{"compound": "Ge4RuP4", "space_group": "P1, #1", "system": "-1.5% (001) biaxial strain", "method": "HSE", "lattice constant a [Å]": 4.990, "lattice constant b [Å]": 5.679, "lattice constant c [Å]": 6.357, "density [g/cm³]": 5.391, "mean distance to the nearest neighbour [Å]": 2.322, "shortest distance from P to its first shell of neighbours [Å]": 2.283}
{"compound": "Pb5SeTe4", "space_group": "C2/m", "system": "+1% biaxial strain in the (010) plane", "method": "HSE", "lattice constant a [Å]": 15.26, "lattice constant b [Å]": 4.529, "lattice constant c [Å]": 11.28, "density [g/cm³]": 7.955, "mean distance to the nearest neighbour [Å]": 3.199, "shortest distance from Se to its first shell of neighbours [Å]": 3.134}
{"compound": "Si4C3Ge", "space_group": "I-42m, #121", "system": "uniaxial [001] strain of +1.6%", "method": "r²SCAN", "lattice constant a [Å]": 4.647, "lattice constant c [Å]": 9.374, "density [g/cm³]": 3.626, "mean distance to the nearest neighbour [Å]": 1.974, "shortest distance from Ge to its first shell of neighbours [Å]": 2.242, "longest distance from Ge to its first shell of neighbours [Å]": 2.242}
{"compound": "WMoS4", "space_group": "Amm2", "method": "r2SCAN+D3(BJ)", "lattice constant a [Å]": 3.176, "lattice constant b [Å]": 12.55, "lattice constant c [Å]": 5.482, "density [g/cm³]": 6.204, "mean distance to the nearest neighbour [Å]": 2.399}
{"compound": "BeZn3S4", "space_group": "I-42m, #121", "method": "HSE", "lattice constant a [Å]": 5.285, "lattice constant c [Å]": 10.53, "density [g/cm³]": 3.766, "mean distance to the nearest neighbour [Å]": 2.208}
{"compound": "nickel(II) telluride", "space_group": "R-3m, #166", "method": "r2SCAN+rVV10", "lattice constant a [Å]": 3.817, "lattice constant c [Å]": 19.96, "density [g/cm³]": 7.370, "mean distance to the nearest neighbour [Å]": 2.473, "experiment": "NiTe (imgreite, P63/mmc): density 8.47 g/cm³ (calculated from X-ray cell)"}
{"compound": "ordered Hg0.75Zn0.25Se", "space_group": "I-42m, #121", "method": "r²SCAN", "lattice constant a [Å]": 6.051, "lattice constant c [Å]": 12.08, "density [g/cm³]": 7.382, "mean distance to the nearest neighbour [Å]": 2.542, "mean distance from Hg to its 4 nearest neighbours [Å]": 2.675}
{"compound": "SnGeSi8", "space_group": "R3m", "method": "r²SCAN", "lattice constant a [Å]": 3.940, "lattice constant c [Å]": 48.42, "density [g/cm³]": 3.184, "mean distance to the nearest neighbour [Å]": 2.380}
{"compound": "uzonite (tetraarsenic pentasulfide)", "method": "rVV10", "lattice constant a [Å]": 7.282, "lattice constant b [Å]": 7.974, "lattice constant c [Å]": 8.030, "density [g/cm³]": 3.335, "mean distance to the nearest neighbour [Å]": 2.304, "β of the conventional cell [°]": 100.8, "experiment": "a = 7.973, b = 8.096, c = 7.148 Å (single crystal, single-crystal X-ray diffraction, on the paper's own axes), density 3.41 g/cm³ (uzonite, from X-ray cell)"}
{"compound": "1T-titanium ditelluride", "method": "r2SCAN+D3(BJ)", "lattice constant a [Å]": 3.782, "lattice constant c [Å]": 6.537, "density [g/cm³]": 6.215, "mean distance to the nearest neighbour [Å]": 2.760, "mean distance from Te to its 3 nearest neighbours [Å]": 2.760, "experiment": "a = 3.76 Å (hexagonal), density 6.24 g/cm³"}
{"compound": "In2Ga2AsSb3", "space_group": "Pmm2", "method": "r²SCAN", "lattice constant a [Å]": 4.392, "lattice constant b [Å]": 4.408, "lattice constant c [Å]": 12.52, "density [g/cm³]": 5.544, "mean distance to the nearest neighbour [Å]": 2.655}
{"compound": "CdBe4S2Se3", "space_group": "Imm2", "system": "-1.5% uniaxial strain along [010]", "method": "r²SCAN", "lattice constant a [Å]": 3.658, "lattice constant b [Å]": 3.602, "lattice constant c [Å]": 27.04, "density [g/cm³]": 4.191, "mean distance to the nearest neighbour [Å]": 2.223, "shortest distance from Cd to its first shell of neighbours [Å]": 2.599}
{"compound": "V4Mo3", "space_group": "R-3m", "method": "r²SCAN", "lattice constant a [Å]": 4.288, "lattice constant c [Å]": 18.68, "density [g/cm³]": 8.233, "mean distance to the nearest neighbour [Å]": 2.619}
{"compound": "MnP-type tungsten phosphide", "method": "GGA-PBEsol", "lattice constant a [Å]": 5.691, "lattice constant b [Å]": 3.227, "lattice constant c [Å]": 6.220, "density [g/cm³]": 12.49, "mean distance to the nearest neighbour [Å]": 2.456, "experiment": "a = 5.722, b = 3.243, c = 6.211 Å (MnP-type orthorhombic, 300 K, Pnma setting, powder X-ray diffraction, on the paper's own axes), density 12.365 g/cm³ (X-ray)"}
{"compound": "Na2SrPbCl6", "space_group": "R3, #146", "method": "r²SCAN", "lattice constant a [Å]": 7.204, "lattice constant c [Å]": 19.08, "density [g/cm³]": 3.216, "mean distance to the nearest neighbour [Å]": 2.787}
{"compound": "BaCu2S2", "space_group": "I4_1/amd, #141", "system": "-2% (001) biaxial strain", "method": "r²SCAN", "lattice constant a [Å]": 6.268, "lattice constant c [Å]": 12.38, "density [g/cm³]": 4.488, "mean distance to the nearest neighbour [Å]": 2.340, "shortest distance from Cu to its first shell of neighbours [Å]": 2.141, "longest distance from Cu to its first shell of neighbours [Å]": 2.141}
{"compound": "Mn2BiS", "space_group": "C2/m, #12", "method": "r²SCAN", "lattice constant a [Å]": 6.536, "lattice constant b [Å]": 3.775, "lattice constant c [Å]": 7.070, "density [g/cm³]": 7.021, "mean distance to the nearest neighbour [Å]": 2.681, "mean distance from S to its 6 nearest neighbours [Å]": 2.605}
{"compound": "Na2LiTlI4", "space_group": "Cmmm, #65", "method": "r²SCAN", "lattice constant a [Å]": 9.342, "lattice constant b [Å]": 13.05, "lattice constant c [Å]": 4.542, "density [g/cm³]": 4.588, "mean distance to the nearest neighbour [Å]": 3.167, "shortest distance from Tl to its first shell of neighbours [Å]": 3.450}
{"compound": "As4Se3", "space_group": "R-3m", "system": "at 1.5 GPa", "method": "r2SCAN+D3(BJ)", "lattice constant a [Å]": 3.740, "lattice constant c [Å]": 38.00, "density [g/cm³]": 5.806, "mean distance to the nearest neighbour [Å]": 2.602}
{"compound": "Hf5TiS6", "space_group": "P-62m", "system": "+1% biaxial strain in the (0001) plane", "method": "r²SCAN", "lattice constant a [Å]": 5.911, "lattice constant c [Å]": 6.750, "density [g/cm³]": 9.208, "mean distance to the nearest neighbour [Å]": 2.579, "shortest distance from S to its first shell of neighbours [Å]": 2.563, "longest distance from S to its first shell of neighbours [Å]": 2.617}
{"compound": "SrHfO3", "space_group": "R-3c", "method": "HSE", "lattice constant a [Å]": 5.797, "lattice constant c [Å]": 14.12, "density [g/cm³]": 7.614, "mean distance to the nearest neighbour [Å]": 2.169, "experiment": "SrHfO3 (perovskite): density 7.74 g/cm³ (from unit-cell volume)"}
{"compound": "La6Cu3Ni", "space_group": "Amm2, #38", "system": "uniaxial [010] strain of -0.5%", "method": "r²SCAN", "lattice constant a [Å]": 5.154, "lattice constant b [Å]": 5.120, "lattice constant c [Å]": 20.25, "density [g/cm³]": 6.729, "mean distance to the nearest neighbour [Å]": 3.063, "shortest distance from Ni to its first shell of neighbours [Å]": 3.026}
{"compound": "L12 Ni3Ge", "space_group": "Pm-3m", "system": "-3% biaxial strain in the (111) plane", "method": "r²SCAN", "lattice constant a [Å]": 3.489, "density [g/cm³]": 9.739, "mean distance to the nearest neighbour [Å]": 2.423, "shortest distance from Ni to its first shell of neighbours [Å]": 2.423, "longest distance from Ni to its first shell of neighbours [Å]": 2.511, "strain normal to the (111) plane [%]": 2.235, "experiment": "unstrained Ni3Ge (Pm-3m): a = 3.574 Å (polycrystal, powder X-ray diffraction)"}
{"compound": "In6NP4As", "space_group": "R3, #146", "method": "r²SCAN", "lattice constant a [Å]": 7.066, "lattice constant c [Å]": 20.05, "density [g/cm³]": 5.183, "mean distance to the nearest neighbour [Å]": 2.402, "mean distance from In to its nearest neighbour [Å]": 2.322}